Ga2(BO3)F3 (R32, #155) was studied in r2SCAN0, where its formation energy equals -2.7 eV per atom.
Within r2SCAN, Th2Co9Ni8 (C2/m, #12) is found to have a total magnetic moment per atom of 1.0 μB per atom.
Within r2SCAN, LiNiO2 (C2/c, #15) is found to have a formation energy of -1.5 eV per atom. When LiNiO2 (R-3m) is measured, the formation enthalpy is -593.2 kJ/mol (powder, 298 K, high-temperature oxide melt drop solution calorimetry).
LuMg3 (R3m) was studied in r2SCAN, where its calculated density equals 4.23 g/cm3, its decomposition energy (negative if stable) equals 20 meV/atom, its cohesive energy of the solid equals 2.38 eV per atom and its Fermi-level density of states equals 0.68 per eV per atom.
Within r2SCAN, Na3BiZn2O6 (C2/m) is found to have a compression modulus of 105 GPa.
KFe2AuTe4 (P2) was studied in r2SCAN+rVV10, where its largest atomic magnetic moment equals 3.32 μ_B, its saturation magnetisation μ_0M_s equals 0.00 T and its magnetic energy difference ΔE = E_other − E_FM (lowest-energy other order) equals -222 meV per magnetic atom.
Within r2SCAN+rVV10, K4BaU3O12 (R-3, #148) is found to have an average volume per atom of 17 Å^3/atom. As measured, K4BaU3O12 (Im-3m) has a volume of 16.59 Å³/atom (diffraction).
Within r2SCAN, Th2Ti4H13 (R3, #146) is found to have a total magnetic moment per atom of 0.0 μB per atom.
KCaLaF6 (P-6, #174) was studied in r2SCAN, where its average volume per atom equals 14 Å^3/atom.
Within r2SCAN, CrP2O7 (P21, #4) is found to have a calculated density of 3.04 g/cm3, a decomposition energy (negative if stable) of 10 meV/atom and a cohesive energy of the solid of 5.27 eV per atom.
Within r2SCAN, Cs2TlFeO4 (C2221, #20) is found to have an average volume per atom of 21 Å^3/atom.
Within r2SCAN, HfCo (Pnma, #62) is found to have a formation energy of -0.2 eV per atom. Measurements on HfCo (Pm-3m) find a formation enthalpy of -95 kJ/mol (experimental value quoted from Guo and Kleppa).
Within r2SCAN, Rh5Ir4B (P-6m2, #187) is found to have an average volume per atom of 13 Å^3/atom.
Ti2MnRh5B2 (P4/mbm, #127) was studied in r2SCAN (remark: the magnetic order is undecided), where its largest atomic magnetic moment equals 3.92 μ_B, its saturation magnetisation μ_0M_s equals 0.40 T, its spin polarization ratio at the Fermi energy (absolute value) equals 10 % and its magnetic energy difference ΔE = E_other − E_FM (lowest-energy other order) equals 3 meV per magnetic atom.
Li2CoCl4 (Fd-3m, #227) was studied in PBEsol, where its frontier d-electron bandwidth W equals 0.70 eV, its largest hopping integral in the frontier d bands equals 0.067 eV and its frontier d-level spread equals 0.31 eV.
HgI2 (C2/m, #12) was studied in r2SCAN+D4, where its calculated density equals 6.07 g/cm3 and its decomposition energy (negative if stable) equals 7 meV/atom. When HgI2 (red tetragonal, P42/nmc) is measured, the density is 6.28 g/cm³ (298 K).
Na3YF6 (P21/c, #14) was studied in PBE, where its formation energy equals -3.3 eV per atom.
Within PBE, As (P6/mmm) is found to have a formation energy of 0.3 eV per atom. In the lab, As (yellow) shows a formation enthalpy of 14.6 kJ/mol (relative to gray arsenic).
Within r2SCAN, Th2Ta6O19 (P63/mcm, #193) (remark: the crystal is unstable) is found to have an energy released on reacting with solid Si of 0.92 eV per Si atom.
Within r2SCAN, Ca2U2N5 (Cmcm) is found to have a computed energy band gap of 0.2 eV.
Within DD-r2SCANH, KAlF4 (P4/mmm, #123) is found to have a computed energy band gap of 13.5 eV.
Ni3PdZn2B2 (Cm, #8) (no spin) was studied in r2SCAN, where its compression modulus equals 186 GPa.
LaRu3As2 (P6/mmm, #191) was studied in r2SCAN, where its total magnetic moment per atom equals 0.0 μB per atom.
Within PBEsol, Tl2YCuTe3 (P63/mmc, #194) is found to have a PBEsol orientation-averaged coefficient of linear thermal expansion α at room temperature in the full quasiharmonic approximation of 19.6 ppm/°C and a proportion of the expansion from γ > 0 modes offset by γ < 0 modes at room temperature in PBEsol of 3 %.